Relaxed structures from a DFT study of K on Si's site in ZrSiO4 (I41/amd)

They can include metastable forms and reference structures, such as a clean host or a free molecule. Learned potentials proposed many of the starting structures, and made any amorphous part.

A periodic cell (KO64Si15Zr16, charge -3), relaxed in r2SCAN with forces of up to 0.17 eV/Å left:
96
Lattice="6.6226 -6.6226 5.988 6.6226 6.6226 5.988 -6.6226 -6.6226 5.988" pbc="T T T"
O 1.196 -1.672 2.69
O -1.227 -1.618 2.72
Si -0.007 -1.664 3.783
Zr 3.266 1.731 3.887
O 3.28 -2.831 4.167
O 3.298 -0.411 4.181
O -0.02 -2.881 4.831
O 0.073 -0.418 4.805
Si 3.313 -1.625 5.25
Zr -0.004 -4.976 5.272
O 4.476 -4.859 5.606
O -4.53 -4.973 5.665
O -2.101 -4.996 5.713
O 2.075 -4.951 5.716
O 4.582 1.658 5.729
O 2.137 1.585 5.884
O 6.349 -6.616 6.303
O 2.098 -1.64 6.31
O 4.525 -1.639 6.314
Zr 6.624 -1.865 6.733
Zr 0.011 -1.637 6.728
Si -3.338 -4.937 6.768
Si 3.337 -4.949 6.753
Si 3.398 1.64 6.841
Zr 6.57 4.813 6.783
O 6.624 -3.773 6.948
O -0.02 -3.752 7.126
O -0.002 -6.165 7.189
O 6.64 0.333 7.208
O 6.612 2.745 7.178
O 3.383 -6.2 7.78
O -3.294 -3.693 7.789
O 3.355 -3.741 7.826
O -3.445 -6.136 7.865
O 3.401 0.418 7.903
O 3.427 2.878 7.885
Zr 3.292 -8.271 8.254
Zr -3.322 -8.248 8.252
K 7.082 -5.777 8.252
Si 0.013 -4.924 8.253
Zr 3.325 -1.682 8.252
Si 6.621 1.539 8.262
O -1.241 -8.196 8.645
O 1.213 -8.223 8.634
O 1.25 -1.87 8.567
O -1.214 -1.751 8.575
O 5.398 -1.694 8.683
O 7.874 -1.694 8.741
O -1.201 -4.9 9.323
O 1.235 -4.912 9.309
O 7.833 1.642 9.347
O 5.412 1.625 9.353
O 5.351 -4.909 9.579
Si 0.034 -1.585 9.614
Si -0.008 -8.195 9.701
O 8.034 -4.455 9.748
Si 6.612 -1.659 9.747
Zr 3.455 -4.945 9.803
Zr 3.295 1.665 9.776
Zr 9.932 1.693 9.761
O 0.155 -0.068 9.985
O 3.336 -9.481 10.194
O 3.268 -7.053 10.16
O 3.302 -2.854 10.207
O 10.074 -2.806 10.17
O 3.259 -0.433 10.179
O 9.997 -0.393 10.223
O -0.03 -9.422 10.716
O 0.009 -6.989 10.765
O -0.013 -2.68 10.824
O 6.619 -0.405 10.797
O 6.485 -2.771 10.91
Zr -0.034 -11.554 11.154
Si 3.305 -8.25 11.245
Zr 0.027 -4.985 11.216
Zr 6.642 -4.867 11.233
Si 3.271 -1.634 11.261
Si 9.948 -1.635 11.262
O 2.068 -4.957 11.697
O 4.515 -4.96 11.817
O 2.103 -8.267 12.324
O 4.543 -8.203 12.281
O 2.069 -1.657 12.341
O 4.485 -1.573 12.341
O 8.684 -1.646 12.281
O 11.086 -1.79 12.389
Zr 6.597 -1.637 12.73
Si 3.258 -4.951 12.794
O 6.646 -6.19 13.194
O 6.612 -3.713 13.151
O 3.21 -3.709 13.835
O 3.254 -6.171 13.867
Zr 3.319 -8.274 14.245
Si 6.641 -4.95 14.243
O 5.345 -4.773 15.216
O 7.915 -4.68 15.218

A periodic cell (KO64Si15Zr16, atomic moments summing to 0.9 μB), relaxed in r2SCAN with forces of up to 0.17 eV/Å left:
96
Lattice="6.6226 -6.6226 5.988 6.6226 6.6226 5.988 -6.6226 -6.6226 5.988" pbc="T T T"
O 0.761 0.291 1.463
O 1.265 -1.804 2.745
O -1.188 -1.606 2.658
Si 0.012 -1.677 3.752
Zr 3.235 1.647 3.816
O 3.35 -2.887 4.197
O 3.366 -0.457 4.18
O -0.064 -2.896 4.828
O -0.004 -0.495 4.846
Zr -0.033 -4.946 5.294
Si 3.334 -1.661 5.253
O 4.535 -4.89 5.608
O 2.088 -4.953 5.677
O -4.652 -4.915 5.684
O -2.167 -4.94 5.677
O 4.57 1.671 5.702
O 2.112 1.691 5.773
O 2.112 -1.665 6.318
O 4.565 -1.633 6.325
Si -3.393 -4.969 6.75
Si 3.332 -4.948 6.73
Zr -0.009 -1.655 6.709
Zr 6.611 -1.317 6.72
Si 3.353 1.679 6.778
Zr 6.623 4.978 6.761
O 6.168 -6.058 6.921
O -0.015 -6.191 7.185
O -0.019 -3.753 7.157
O 6.612 0.582 7.171
O 6.594 2.958 7.175
O -3.289 -6.202 7.794
O 3.336 -6.183 7.777
O -3.459 -3.733 7.805
O 3.389 -3.715 7.778
O 3.36 0.447 7.846
K 6.837 -3.913 7.879
O 3.366 2.897 7.856
Zr 3.319 -8.249 8.249
Si -0.002 -4.962 8.249
Zr 3.298 -1.65 8.246
Zr -3.301 -8.273 8.256
Si 6.599 1.786 8.275
O 1.222 -1.678 8.629
O 5.431 -1.627 8.624
O 7.818 -1.566 8.629
O -1.206 -8.335 8.696
O 1.224 -8.323 8.705
O -1.224 -1.656 8.654
O -1.223 -4.923 9.308
O 1.224 -4.93 9.299
O 5.383 1.695 9.33
O 7.813 1.709 9.333
O 5.347 -4.951 9.446
O 7.94 -5.114 9.502
Si 0.01 -1.665 9.694
Si 6.622 -1.577 9.743
Zr 3.309 1.679 9.738
Zr 9.879 1.677 9.724
Si 0.003 -8.312 9.772
Zr 3.436 -4.959 9.771
O 3.319 -2.837 10.146
O 9.907 -2.838 10.149
O 3.302 -9.496 10.18
O 3.292 -7.067 10.164
O 3.288 -0.408 10.187
O 9.942 -0.408 10.181
O 0.049 -0.426 10.731
O -0.005 -7.023 10.785
O 0.003 -2.838 10.803
O 6.665 -2.822 10.757
O 6.596 -0.377 10.811
Zr -0.063 -11.628 10.947
O -0.015 -9.488 10.933
Zr 6.613 -4.992 11.074
Si 3.286 -8.272 11.242
Zr 0.003 -4.874 11.162
Si 3.314 -1.646 11.244
Si 9.928 -1.642 11.242
O 4.506 -4.985 11.746
O 2.044 -4.941 11.687
O 2.038 -8.268 12.295
O 4.487 -8.279 12.334
O 2.094 -1.682 12.311
O 4.542 -1.657 12.307
O 11.156 -1.674 12.296
O 8.713 -1.63 12.323
Zr 6.623 -1.665 12.732
Si 3.264 -4.961 12.753
O 6.626 -6.222 13.116
O 6.609 -3.719 13.086
O 3.224 -6.185 13.828
O 3.276 -3.745 13.832
Si 6.618 -4.96 14.093
Zr 3.322 -8.268 14.242
O 5.391 -4.969 15.185
O 7.825 -4.935 15.2

A periodic cell (KO64Si15Zr16, charge +2, atomic moments summing to 0.8 μB), relaxed in r2SCAN with forces of up to 0.22 eV/Å left:
96
Lattice="6.6226 -6.6226 5.988 6.6226 6.6226 5.988 -6.6226 -6.6226 5.988" pbc="T T T"
O -1.234 -1.641 2.653
O 1.219 -1.585 2.697
Zr 3.616 1.622 3.596
Si -0.028 -1.627 3.733
O 3.429 -0.448 4.123
O 3.359 -2.885 4.208
O 1.724 1.489 4.511
O -0.017 -2.872 4.791
O -0.1 -0.448 4.839
Zr -0.002 -4.972 5.239
Si 3.343 -1.627 5.237
O 4.521 -5.066 5.638
O 4.475 1.634 5.608
O -4.579 -5.01 5.662
O -2.1 -4.999 5.654
O 2.097 -4.986 5.687
O 6.466 -3.247 5.976
O 2.086 -1.611 6.268
O 4.522 -1.542 6.352
Si -3.328 -5.002 6.683
Si 3.341 -4.997 6.745
Zr -0.016 -1.696 6.684
Zr 6.605 5.024 6.718
Si 3.361 1.668 6.765
Zr 6.592 -1.351 6.882
O 6.594 -6.18 6.99
O 0.051 -6.226 7.142
O 0.04 -3.784 7.125
O 6.572 0.601 7.186
O 6.605 2.964 7.175
O -3.352 -6.181 7.808
O 3.328 -6.203 7.825
O -3.346 -3.788 7.784
O 3.384 -3.75 7.781
O 3.318 0.431 7.786
O 3.332 2.874 7.824
Zr -3.334 -8.312 8.249
Zr 3.327 -8.265 8.232
Si 0.15 -5.003 8.18
K 7.332 -4.263 8.236
Zr 3.282 -1.68 8.218
Si 6.59 1.805 8.284
O 1.22 -8.263 8.644
O -1.229 -1.764 8.609
O 1.217 -1.752 8.596
O -1.221 -8.271 8.677
O 5.412 -1.696 8.657
O 7.804 -1.694 8.68
O -1.054 -5.023 9.278
O 1.308 -4.986 9.29
O 5.367 1.703 9.323
O 7.807 1.697 9.34
O 5.412 -4.993 9.478
Si 0.013 -8.232 9.702
Zr 3.367 -4.988 9.748
Si 0 -1.786 9.654
Zr 3.28 1.644 9.726
Si 6.591 -1.674 9.781
Zr 9.896 1.636 9.782
O 9.961 -2.927 10.118
O 3.305 -0.455 10.137
O 9.91 -0.487 10.142
O 3.263 -9.516 10.171
O 3.279 -7.071 10.176
O 3.312 -2.895 10.162
O 0.285 -9.678 10.566
O 0.004 -0.573 10.706
O -0.013 -2.958 10.76
O 6.584 -2.926 10.802
O 6.595 -0.446 10.811
O -0.018 -7.117 10.858
Zr -0.049 -11.842 11.116
Si 3.259 -8.293 11.242
Zr 0.037 -4.931 11.227
Si 3.303 -1.666 11.226
Si 9.922 -1.711 11.212
Zr 6.374 -5.018 11.343
O 2.012 -4.978 11.692
O 4.396 -4.972 11.75
O 8.54 -4.667 11.889
O 2.044 -8.253 12.335
O 4.484 -8.305 12.312
O 2.076 -1.659 12.292
O 4.514 -1.663 12.317
O 8.699 -1.706 12.283
O 11.145 -1.691 12.276
Zr 6.614 -1.688 12.728
Si 3.182 -4.971 12.8
O 6.532 -6.238 13.153
O 6.484 -3.76 13.22
O 3.201 -6.199 13.845
O 3.22 -3.754 13.858
Zr 3.328 -8.264 14.221
Si 6.569 -5.024 14.223
O 7.833 -5.104 15.225
O 5.354 -5.069 15.29

A periodic cell (KO64Si15Zr16, charge -1), relaxed in r2SCAN with forces of up to 0.40 eV/Å left:
96
Lattice="6.6226 -6.6226 5.988 6.6226 6.6226 5.988 -6.6226 -6.6226 5.988" pbc="T T T"
O 0.693 0.225 1.424
O -1.202 -1.604 2.673
O 1.274 -1.814 2.751
Si 0.016 -1.659 3.742
Zr 3.239 1.649 3.834
O 3.342 -2.877 4.189
O 3.36 -0.45 4.184
O -0.063 -2.881 4.827
O 0.021 -0.478 4.838
Si 3.336 -1.658 5.25
Zr -0.04 -4.94 5.282
O 4.478 -4.861 5.566
O -2.161 -4.957 5.683
O 2.061 -4.955 5.682
O -4.627 -4.89 5.666
O 4.576 1.668 5.713
O 2.116 1.665 5.812
O 2.117 -1.663 6.314
O 4.565 -1.628 6.325
Si 3.316 -4.95 6.724
Zr -0.003 -1.646 6.697
Zr 6.615 -1.324 6.721
O 6.03 -6.007 6.815
Si -3.396 -4.972 6.752
Si 3.367 1.669 6.795
Zr 6.625 5.081 6.753
O -0.017 -6.194 7.188
O -0.025 -3.751 7.151
O 6.614 0.579 7.176
O 6.601 2.974 7.166
O -3.295 -6.2 7.802
O 3.301 -6.181 7.777
O -3.441 -3.73 7.803
O 3.39 -3.719 7.773
K 6.833 -3.97 7.854
O 3.389 0.438 7.862
O 3.373 2.892 7.866
Zr -3.322 -8.274 8.246
Si 0 -4.96 8.248
Zr 3.3 -1.658 8.244
Zr 3.329 -8.25 8.25
Si 6.599 1.806 8.263
O -1.219 -1.665 8.64
O 1.23 -1.713 8.605
O 5.439 -1.635 8.618
O 7.819 -1.586 8.628
O -1.212 -8.338 8.706
O 1.223 -8.331 8.715
O -1.218 -4.92 9.308
O 1.233 -4.924 9.29
O 5.385 1.71 9.329
O 7.811 1.717 9.329
O 5.34 -4.941 9.469
O 7.974 -4.988 9.558
Si 0.023 -1.689 9.674
Si 6.623 -1.583 9.743
Zr 9.877 1.683 9.722
Si 0.001 -8.314 9.783
Zr 3.447 -4.964 9.768
Zr 3.299 1.678 9.755
O 3.339 -2.843 10.137
O 3.308 -9.491 10.182
O 3.287 -7.064 10.166
O 9.921 -2.836 10.153
O 3.289 -0.42 10.19
O 9.93 -0.41 10.18
O 0.095 -0.442 10.682
O -0.002 -7.018 10.789
O 0.001 -2.849 10.782
O 6.647 -2.806 10.783
O 6.6 -0.371 10.798
O -0.018 -9.486 10.95
Zr -0.081 -11.677 11.001
Zr 6.63 -4.978 11.077
Si 3.288 -8.27 11.242
Zr 0.013 -4.857 11.173
Si 3.32 -1.66 11.245
Si 9.922 -1.641 11.245
O 2.056 -4.948 11.684
O 4.515 -4.99 11.75
O 2.045 -8.261 12.301
O 4.493 -8.27 12.327
O 2.116 -1.741 12.312
O 11.138 -1.678 12.301
O 4.551 -1.65 12.307
O 8.702 -1.635 12.321
Zr 6.619 -1.67 12.744
Si 3.271 -4.968 12.753
O 6.627 -6.227 13.131
O 6.61 -3.727 13.103
O 3.223 -6.194 13.826
O 3.291 -3.756 13.836
Si 6.626 -4.968 14.116
Zr 3.331 -8.277 14.241
O 5.395 -4.978 15.202
O 7.84 -4.943 15.207

A periodic cell (KO168Si41Zr42, charge -1), relaxed in r2SCAN:
252
Lattice="-13.2452 0 5.988 -6.6226 -13.2452 0 3.3113 3.3113 14.9701" pbc="T T T"
O -4.504 -8.221 0.306
Si -3.306 -4.973 0.747
O -6.46 -10.263 0.931
O -6.568 -12.891 0.963
O -9.971 -12.781 1.828
O -3.293 -6.181 1.83
O -3.313 -3.748 1.819
Si -6.619 -4.974 2.235
Zr -3.291 -1.68 2.235
K -7.536 -11.492 2.514
O -7.861 -8.41 2.695
O -5.392 -8.243 2.668
O -5.391 -1.625 2.668
O -1.233 -1.571 2.692
O -12.222 -11.595 3.314
O -7.836 -4.961 3.316
O -5.4 -4.963 3.314
Zr -10.279 -11.583 3.645
Si -6.608 -8.305 3.73
Zr -9.931 -4.958 3.742
Zr -3.308 -4.968 3.741
Si -6.61 -1.644 3.743
O -10.084 -9.488 4.115
O -9.92 -7.06 4.156
O -3.313 -7.044 4.177
O -9.91 -2.878 4.159
O -3.303 -2.852 4.159
O -3.356 -0.398 4.162
O -8.456 -11.394 4.768
O -13.255 -9.508 4.801
O -6.547 -9.497 4.836
O -13.24 -7.064 4.813
O -6.649 -7.066 4.793
O -6.603 -2.866 4.81
O -6.624 -0.418 4.814
O -0.015 -0.426 4.845
Si -9.964 -8.293 5.214
Zr -6.624 -4.973 5.22
Si -9.913 -1.656 5.231
Si -3.312 -1.63 5.234
Zr -13.358 -11.582 5.277
Zr -6.324 -11.61 5.341
Zr -13.242 -4.95 5.254
O -17.742 -11.615 5.618
O -11.131 -11.569 5.634
O -15.352 -11.582 5.713
O -11.144 -4.971 5.658
O -8.71 -4.96 5.657
O -4.534 -4.966 5.655
O -2.093 -4.957 5.658
O -8.607 -12.05 6.057
O -15.323 -8.289 6.296
O -11.164 -8.269 6.308
O -8.73 -8.344 6.27
O -4.526 -8.277 6.326
O -11.118 -1.681 6.305
O -2.1 -1.652 6.317
O -8.69 -1.643 6.3
O -4.532 -1.64 6.307
Zr -13.257 -8.266 6.735
Zr -6.628 -8.287 6.712
Si -9.929 -4.961 6.731
Si -3.314 -4.97 6.725
Zr -6.621 -1.66 6.74
Zr -13.221 -1.541 6.676
Si -16.604 -11.591 6.764
Si -10.043 -11.642 6.818
O -6.638 -6.195 7.138
O -6.63 -3.753 7.144
O -13.234 -10.371 7.158
O -6.589 -10.376 7.193
O -13.245 -6.194 7.168
O -13.253 -3.751 7.152
O -6.601 0.448 7.163
O 0.201 0.398 7.241
O -16.599 -10.362 7.815
O -9.955 -10.376 7.798
O -9.926 -6.192 7.791
O -3.312 -6.186 7.797
O -3.323 -3.75 7.796
O -9.925 -3.75 7.81
O -9.955 0.431 7.822
O -3.449 0.411 7.887
Si -13.249 -11.581 8.249
Zr -16.58 -8.286 8.229
Zr -9.946 -8.273 8.216
Zr -3.324 -8.273 8.249
Si -13.247 -4.953 8.223
Si -6.634 -4.975 8.212
Zr -3.315 -1.681 8.244
Zr -9.948 -1.642 8.236
Si 0.047 1.645 8.262
O -7.859 -8.283 8.631
O -7.841 -1.652 8.65
O -1.213 -1.637 8.648
O -14.47 -8.278 8.651
O -12.029 -8.279 8.655
O -5.419 -8.278 8.651
O -12.01 -1.651 8.675
O -5.405 -1.675 8.655
O -14.456 -11.586 9.311
O -12.013 -11.564 9.309
O -14.463 -4.957 9.305
O -12.027 -4.968 9.3
O -7.85 -4.972 9.29
O -5.413 -4.974 9.276
O -1.213 1.617 9.285
O 1.25 1.697 9.341
O -18.604 -11.622 9.583
Si -13.254 -8.273 9.724
Si -6.645 -8.283 9.713
Zr -9.94 -4.959 9.721
Zr -3.32 -4.968 9.707
Si -6.627 -1.658 9.727
Si 0.006 -1.657 9.725
Si -13.238 -1.624 9.726
Zr -16.639 -11.585 9.764
Zr -3.301 1.649 9.765
O -9.935 -9.497 10.141
O -9.945 -7.058 10.137
O -3.305 -2.867 10.137
O -16.544 -9.485 10.165
O -3.342 -7.053 10.153
O -9.925 -2.881 10.161
O -9.905 -0.44 10.177
O -3.298 -0.438 10.173
O -13.24 -9.486 10.804
O -6.659 -9.503 10.784
O -13.255 -7.05 10.793
O -6.65 -7.058 10.779
O -13.248 -2.86 10.79
O -6.638 -2.878 10.795
O -6.601 -0.44 10.799
O 0.013 -0.435 10.794
Zr -13.218 -11.586 11.21
Si -16.558 -8.27 11.23
Si -9.942 -8.275 11.21
Si -3.353 -8.269 11.243
Zr -13.246 -4.955 11.211
Zr -6.631 -4.966 11.207
Si -9.918 -1.662 11.235
Si -3.302 -1.663 11.233
Zr 0.022 1.654 11.228
O -11.158 -4.964 11.644
O -8.721 -4.968 11.64
O -4.548 -4.905 11.589
O -2.101 -4.921 11.598
O -15.226 -11.591 11.694
O -4.503 1.653 11.652
O -2.075 1.654 11.652
O -17.617 -11.556 11.81
O -15.339 -8.27 12.301
O -11.164 -8.276 12.283
O -8.729 -8.275 12.284
O -4.59 -8.278 12.277
O -11.138 -1.658 12.309
O -8.701 -1.665 12.31
O -4.527 -1.664 12.294
O -2.08 -1.659 12.298
Zr -13.264 -8.276 12.715
Zr -6.624 -8.275 12.701
Si -9.938 -4.968 12.715
Si -3.329 -4.928 12.664
Zr -13.236 -1.658 12.722
Zr -6.611 -1.655 12.722
Zr 0.007 -1.657 12.72
Si -3.289 1.647 12.731
Si -9.753 1.661 12.812
O -6.623 -10.368 13.14
O -13.242 -6.182 13.133
O -6.643 -6.185 13.129
O -13.244 -3.745 13.133
O -6.626 -3.748 13.141
O 0.003 0.437 13.146
O -13.204 -10.362 13.155
O -6.58 0.432 13.153
O -3.357 -6.172 13.656
O -3.315 -3.72 13.745
O -9.927 -10.371 13.79
O -9.946 -6.19 13.783
O -9.932 -3.753 13.792
O -3.294 0.429 13.799
O -16.435 -10.359 13.861
O -9.826 0.429 13.854
Zr -9.978 -8.28 14.189
Si -13.248 -4.965 14.205
Si -6.635 -4.97 14.209
Zr -9.924 -1.665 14.232
Zr -3.304 -1.677 14.234
Si -6.585 1.656 14.217
Si 0.002 1.659 14.215
Zr -3.293 -8.274 14.319
O -14.484 -8.262 14.635
O -12.052 -8.27 14.636
O -7.91 -8.285 14.636
O -7.833 -1.667 14.65
O -1.212 -1.654 14.647
O -5.398 -1.65 14.641
O -5.454 -8.261 14.656
O -12.011 -1.701 14.656
O -14.473 -4.96 15.264
O -12.033 -4.96 15.283
O -7.86 -4.977 15.281
O -5.433 -4.976 15.295
O -7.8 1.651 15.294
O -5.374 1.653 15.296
O -1.22 1.671 15.288
O 1.204 1.656 15.297
Zr -3.294 -5.061 15.635
Si -13.275 -8.272 15.711
Si -6.69 -8.279 15.676
Zr -9.949 -4.963 15.709
Si -6.612 -1.65 15.714
Zr -3.301 1.645 15.719
Zr -9.898 1.653 15.745
O -10.016 -9.499 16.133
O -10.014 -7.056 16.132
O -9.926 -2.887 16.143
O -3.325 -2.865 16.132
O -9.934 -0.456 16.147
O -16.573 -9.493 16.161
O -3.3 -0.422 16.154
O -13.271 -9.498 16.771
O -6.683 -7.082 16.793
O -13.276 -7.046 16.771
O -13.258 -2.874 16.784
O -6.612 -2.87 16.788
O -6.607 -0.436 16.789
Si -10.113 -8.278 17.18
Zr -13.258 -4.963 17.201
Zr -6.627 -4.934 17.199
Si -9.93 -1.67 17.221
Zr -6.604 1.659 17.206
O -11.164 -4.966 17.634
O -8.732 -4.965 17.617
O -11.145 1.603 17.62
O -8.695 1.603 17.605
O -4.517 1.658 17.643
O -15.357 -8.26 18.264
O -11.275 -8.274 18.291
O -11.152 -1.675 18.286
O -8.703 -1.673 18.282
Zr -13.333 -8.276 18.715
Si -9.942 -4.966 18.705
Si -9.917 1.616 18.679
O -13.259 -6.177 19.122
O -13.227 -3.742 19.118
O -6.614 2.867 19.12
O -9.918 0.404 19.748
O -9.918 2.865 19.665
Si -13.233 -4.958 20.195
O -12.025 -1.664 20.631

A periodic cell (KO168Si41Zr42, charge -1), relaxed in r2SCAN:
252
Lattice="-13.2452 0 5.988 -6.6226 -13.2452 0 3.3113 3.3113 14.9701" pbc="T T T"
O -4.567 -8.251 0.314
Si -3.314 -4.951 0.746
O -7.237 -12.686 0.828
O -9.937 -12.804 1.772
O -3.328 -6.178 1.811
O -3.31 -3.734 1.82
K -6.435 -10.625 1.854
Zr -3.282 -1.622 2.231
Si -6.614 -4.828 2.261
O -7.81 -8.262 2.61
O -5.427 -8.227 2.623
O -5.387 -1.623 2.663
O -1.19 -1.645 2.658
O -12.03 -11.554 3.33
O -7.837 -4.902 3.308
O -5.392 -4.904 3.309
O -7.903 -11.572 3.478
Si -6.624 -8.211 3.741
Zr -9.93 -4.951 3.738
Zr -3.295 -4.943 3.737
Si -6.602 -1.623 3.74
Zr -9.801 -11.588 3.782
O -9.901 -2.868 4.139
O -9.935 -9.46 4.152
O -9.914 -7.038 4.163
O -3.321 -7.035 4.162
O -3.294 -2.872 4.167
O -3.31 -0.445 4.158
O -13.266 -9.481 4.82
O -6.614 -9.428 4.796
O -13.25 -7.052 4.818
O -6.632 -6.989 4.787
O -6.602 -2.85 4.807
O 0.03 -0.49 4.832
O -6.615 -0.414 4.819
Zr -6.615 -11.61 5.105
Zr -13.234 -11.575 5.238
Si -9.932 -8.26 5.237
Si -9.923 -1.668 5.237
Si -3.306 -1.65 5.237
Zr -13.24 -4.964 5.255
Zr -6.612 -4.927 5.255
O -15.386 -11.578 5.659
O -11.185 -11.57 5.702
O -17.855 -11.513 5.659
O -11.139 -4.961 5.661
O -8.703 -4.953 5.658
O -2.089 -4.961 5.666
O -4.524 -4.948 5.663
O -8.727 -11.587 5.756
O -15.358 -8.271 6.323
O -11.155 -8.265 6.306
O -8.716 -8.261 6.312
O -4.525 -8.259 6.309
O -11.122 -1.767 6.309
O -8.688 -1.655 6.291
O -4.529 -1.651 6.309
O -2.099 -1.647 6.325
Si -16.614 -11.593 6.736
Zr -13.243 -8.275 6.734
Zr -6.624 -8.293 6.729
Si -9.92 -4.961 6.734
Si -3.307 -4.953 6.738
Zr -13.24 -1.616 6.747
Zr -6.62 -1.632 6.74
Si -9.965 -11.579 6.764
O -13.248 -3.76 7.143
O -13.261 -10.355 7.162
O -6.626 -10.339 7.158
O -13.243 -6.192 7.166
O -6.607 -6.179 7.161
O -6.608 -3.739 7.166
O -6.631 0.449 7.164
O -0.002 0.415 7.171
O -12.562 0.185 7.372
O -16.657 -10.351 7.788
O -9.963 -10.355 7.838
O -9.929 -6.187 7.799
O -3.306 -6.174 7.806
O -9.89 -3.759 7.821
O -3.309 -3.741 7.819
O -9.914 0.421 7.787
O -3.35 0.445 7.839
Si -13.256 -11.576 8.238
Si -6.619 -11.582 8.195
Zr -16.533 -8.278 8.243
Zr -9.932 -8.271 8.234
Zr -3.308 -8.278 8.207
Si -13.237 -4.96 8.23
Si -6.61 -4.964 8.236
Zr -9.937 -1.654 8.232
Zr -3.306 -1.641 8.228
O -14.46 -8.264 8.658
O -12.025 -8.266 8.656
O -7.844 -8.262 8.655
O -5.395 -8.27 8.656
O -11.966 -1.848 8.72
O -7.83 -1.663 8.652
O -1.223 -1.663 8.666
O -5.392 -1.65 8.663
O -14.455 -11.563 9.315
O -12.021 -11.577 9.299
O -14.461 -4.968 9.3
O -12.02 -4.968 9.306
O -7.826 -4.971 9.311
O -5.392 -4.958 9.318
O -1.211 1.664 9.291
O 1.226 1.665 9.279
O -18.533 -11.6 9.539
Zr -9.932 -11.575 9.726
Si -13.24 -8.264 9.731
Si -6.621 -8.27 9.719
Zr -9.929 -4.957 9.721
Zr -3.31 -4.962 9.738
Si -13.217 -1.684 9.727
Si -6.617 -1.651 9.728
Si 0.003 -1.658 9.726
Zr -16.639 -11.608 9.802
O -16.544 -9.464 10.145
O -3.309 -7.054 10.115
O -9.935 -9.481 10.162
O -9.937 -7.045 10.151
O -9.88 -2.905 10.183
O -3.31 -2.883 10.178
O -9.908 -0.469 10.161
O -3.299 -0.429 10.154
O -13.236 -9.479 10.805
O -6.63 -9.488 10.792
O -6.623 -7.052 10.798
O -13.246 -7.047 10.804
O -13.285 -2.899 10.816
O -6.606 -2.869 10.806
O -6.617 -0.434 10.803
O 0.008 -0.435 10.794
Zr -13.254 -11.576 11.203
Si -16.554 -8.258 11.22
Si -9.946 -8.259 11.225
Si -3.298 -8.282 11.157
Zr -13.243 -4.956 11.234
Zr -6.625 -4.956 11.231
Si -9.917 -1.673 11.235
Si -3.304 -1.644 11.221
Zr 0.01 1.661 11.194
O -4.524 1.685 11.639
O -2.079 1.692 11.642
O -15.296 -11.594 11.69
O -11.152 -4.963 11.658
O -8.707 -4.971 11.655
O -4.529 -5.022 11.698
O -2.099 -5.021 11.702
O -17.756 -11.598 11.78
O -4.53 -8.284 12.224
O -15.335 -8.258 12.295
O -8.726 -8.254 12.297
O -11.159 -8.25 12.302
O -11.133 -1.678 12.312
O -8.7 -1.655 12.314
O -4.52 -1.622 12.297
O -2.087 -1.627 12.297
Zr -13.245 -8.269 12.724
Zr -6.663 -8.258 12.704
Si -9.929 -4.959 12.721
Zr -13.242 -1.636 12.716
Zr -6.622 -1.635 12.721
Zr 0.013 -1.641 12.718
Si -3.304 1.709 12.702
Si -3.316 -5.013 12.779
Si -9.885 1.651 12.762
O -13.222 -10.352 13.146
O -6.592 -10.353 13.141
O -6.65 -6.161 13.137
O -6.612 -3.728 13.15
O -0.016 0.447 13.12
O -13.252 -6.181 13.161
O -13.249 -3.743 13.161
O -6.59 0.444 13.151
O -16.49 -10.365 13.821
O -9.929 -10.325 13.782
O -9.933 -6.174 13.799
O -9.92 -3.747 13.8
O -3.313 -3.703 13.774
O -9.867 0.429 13.836
O -3.303 0.489 13.773
O -3.326 -6.178 13.95
Zr -3.374 -8.413 14.017
Zr -9.939 -8.247 14.23
Si -13.251 -4.959 14.23
Si -6.623 -4.95 14.217
Zr -9.929 -1.658 14.227
Zr -3.304 -1.544 14.175
Si -6.597 1.671 14.212
Si 0.002 1.659 14.203
O -5.444 -8.147 14.545
O -14.462 -8.268 14.648
O -7.853 -8.26 14.644
O -7.825 -1.662 14.648
O -5.38 -1.639 14.642
O -1.229 -1.627 14.644
O -12.024 -8.262 14.65
O -12.016 -1.668 14.653
O -14.468 -4.96 15.314
O -12.029 -4.961 15.301
O -7.832 -4.956 15.3
O -5.383 -4.93 15.277
O 1.21 1.595 15.272
O -7.81 1.665 15.288
O -5.377 1.679 15.287
O -1.225 1.678 15.268
Si -13.243 -8.269 15.722
Si -6.608 -8.255 15.7
Zr -9.94 -4.959 15.715
Zr -3.321 -4.655 15.69
Si -6.604 -1.651 15.714
Zr -9.918 1.637 15.699
Zr -3.292 1.731 15.716
O -16.549 -9.512 16.112
O -9.938 -9.455 16.146
O -9.941 -7.032 16.149
O -9.925 -2.885 16.144
O -3.308 -2.728 16.126
O -9.933 -0.456 16.144
O -3.305 -0.34 16.13
O -13.235 -9.49 16.792
O -13.241 -7.049 16.794
O -6.559 -7.024 16.754
O -13.254 -2.873 16.797
O -6.589 -2.872 16.786
O -6.604 -0.429 16.778
Si -9.924 -8.245 17.236
Zr -13.249 -4.963 17.228
Zr -6.645 -4.968 17.223
Si -9.927 -1.669 17.218
Zr -6.602 1.664 17.203
O -11.162 -4.953 17.643
O -8.723 -4.953 17.643
O -11.144 1.621 17.605
O -8.693 1.581 17.584
O -4.515 1.697 17.643
O -15.328 -8.276 18.216
O -11.167 -8.26 18.287
O -11.151 -1.674 18.283
O -8.701 -1.672 18.28
Zr -13.236 -8.27 18.722
Si -9.944 -4.957 18.716
Si -9.907 1.569 18.654
O -13.248 -6.173 19.141
O -13.26 -3.736 19.144
O -6.655 2.88 19.147
O -9.927 0.386 19.745
O -9.846 2.821 19.662
Si -13.26 -4.957 20.214
O -12.035 -1.656 20.625
